Calculated properties

We ran DFT-r2SCAN on the (010) face of Na3Th(PO4)(P2O7) (space group P-1) (outermost layer O, subsurface a half layer of Na and O, from the bulk band edges) and found that its ionization potential is 7.1 eV.
When a neutral O vacancy in NiNb2O6 (space group Pbcn) (site 8d at 0.08 0.12 0.91, O-rich) is calculated with r2SCAN+U, the change of net moment is -2 μB.
When a L10 NiCu(100) slab (outermost layer a half layer of Ni, subsurface Cu) is calculated with DFT-r2SCAN, the moment within spheres of topmost atoms (Ni) is 0.78 μB.
When a CuP10(100) slab (space group P-1) (outermost layer 4 P, subsurface 3 P, from the bulk band edges) is calculated with r2SCAN+rVV10, the ionization potential is 5.1 eV.
When Cu_i migration in CuBS2 (space group I-42d) (ion charge: 1, path: the easiest that leads in all three directions) is calculated with r2SCAN on a learned potential's paths, the migration barrier in all three directions is 0.10 eV.
We ran DFT-r2SCAN on C_Al-H_i in corundum (Al2O3) (remark: C_Al–H_i(+2) may not be converged) and found that its metastable transition level above valence band (+2/+1) is 3.54 eV.
We ran r2SCAN with HSE06 band edges on the Zn_Mg defect in MgZnO2 (space group R-3m) (in the growth regime where the defect forms most readily) and found that its formation energy with Fermi level in mid gap is 0.30 eV.
We ran DFT-r2SCAN on YIr3B2 (space group P6/mmm) and found that its volume is 13 Å³ per atom. Experimentally, YIr3B2 (C2/m) has a volume of 13.18 Å³/atom (diffraction).
When a C6H12Ga4O18P6(011) slab (space group P-1) (outermost layer a half layer of O, subsurface O, P, H, GaHO, a half layer of O and C, from the bulk band edges) is calculated with r2SCAN+rVV10, the electron affinity is 5.0 eV.
We ran r2SCAN with HSE06 band edges on the V_Mg defect in Mg3BN3 (space group P4/mmm) (2h site at (0.5, 0.5, 0.26)) (remark: further charges may be stable) and found that its unpaired electrons (charge -1) is 1 and its unpaired electrons (charge -2) is 0.00.
When the (11-20) surface of Ti3Ni4 (space group R-3) (ending in half a plane of Ni over Ti) is calculated with DFT-r2SCAN, the tensile surface stress averaged over directions is 1.7 N/m.
When a La3GaOS5(101) slab (space group Pnma) (outermost layer LaGaS2, subsurface S) is calculated with DFT-r2SCAN, the surface energy is 1.0 J/m².
We ran DFT-r2SCAN on Ti3O3N2 (space group Cmcm) and found that its formation energy is -2.6 eV per atom.
When the (001) surface of CaAu4Al8Si (space group P4mm) (ending in half a plane of Ca over Au) is calculated with DFT-r2SCAN, the work function is 2.5 eV.
When Li on Cd's site in Hg3CdS4 (space group I-42m) (in the growth that favours it most) is calculated with r2SCAN+rVV10 with HSE06 band edges, the formation energy with Fermi level in mid gap is 0.48 eV.
When O on N's site in Cu3N (space group Pm-3m) is calculated with r2SCAN with HSE06 band edges, the transition level above valence band (+1/0) is 0.85 eV and the transition level below conduction band (+1/0) is 0.02 eV.
When Lu_Hf-F_i in monoclinic HfO2 (space group P2_1/c) is calculated with DFT-HSE06 (remark: Lu_Hf–F_i can rearrange into a lower defect; F_i can rearrange into a lower defect), the binding energy (positive if they attract) (Fermi level at mid-gap) is 0.12 eV and the binding energy (positive if they attract) (Fermi level at the conduction band's bottom) is 0.12 eV.
When a Ba3P2(111) slab (space group Ia-3) (outermost layer 3 Ba, subsurface 3 Ba and 3 Ba) is calculated with r2SCAN+rVV10, the outer atoms move out from slab middle (Ba) is -0.09 Å.
When a SrVO3(010) slab (space group P2_1/m) (outermost layer SrVO3, subsurface SrVO3) is calculated with r2SCAN+U, the moment within spheres of topmost atoms (V) is 0.71 μB.
When a RhAs3(211) slab (space group Im-3) (outermost layer a half layer of Rh, subsurface As) is calculated with DFT-r2SCAN, the surface energy is 1.4 J/m².
When a Cu3Sn(10-10) slab (space group P6_3/mmc) (outermost layer Sn, subsurface Cu) is calculated with DFT-r2SCAN, the tensile surface stress averaged over directions is 2.3 N/m.
When the V_Ni^0 defect in YNiGe3 (space group Cmmm) (Ni-rich regime) is calculated with DFT-r2SCAN, the unrelaxed formation energy is 1.46 eV and the change of net moment is 0.0 μB.
We ran DFT-r2SCAN on an Y4RhPt3(010) slab (space group Pmm2) (outermost layer Y2RhPt, subsurface Y2Pt2) and found that its work function is 3.5 eV.
We ran r2SCAN with HSE06 band edges on the F_O defect in MgTi2O2(PO4)2 (space group P2_1/c) (atomic position 4e: 0.23, 0.16, 1.0) (remark: further charges may be stable; Its formation energy is below zero at every Fermi level, so either the crystal takes up this defect in bulk, or a competing phase that would limit it isn't listed) and found that its unpaired electrons (charge +1) is 0.00 and its unpaired electrons (charge 0) is 1.